Calculated properties

1. PbGe [F-43m, #216]: DFT (PBE) V/N 33.2 Å3/atom
2. B2 NiAl: DFT (PBEsol) V/N 11.7 Å3/atom; vs experiment: volume 11.96 Å³/atom (diffraction)
3. TiSiC<sub>2</sub> [P3m1, #156]: DFT (PBEsol) V/N 11.5 Å3/atom
4. Li3Sb [Fm-3m], -1.6% uniaxial strain along [110]: MACE-MPA-0 (machine-learned potential) V/N 17.5 Å3/atom; vs experiment: unstrained Li3Sb (Fm-3m): volume 17.64 Å³/atom (diffraction)
5. zinc blende CdS, -3.6% biaxial strain in the (001) plane: DFT (PBEsol) V/N 24.2 Å3/atom; vs experiment: unstrained CdS (F-43m): volume 24.81 Å³/atom (diffraction)
6. rock salt ZrC, +1.5% biaxial strain in the (001) plane: BLYP V/N 13.8 Å3/atom; vs experiment: unstrained ZrC (Fm-3m): volume 12.98 Å³/atom (298 K, diffraction)
7. YB<sub>6</sub> [Pm-3m, #221], at 7.5 GPa: DFT (PBEsol) V/N 9.3 Å3/atom
8. Heusler ZrNi<sub>2</sub>In [Fm-3m, #225]: SCAN V/N 15.2 Å3/atom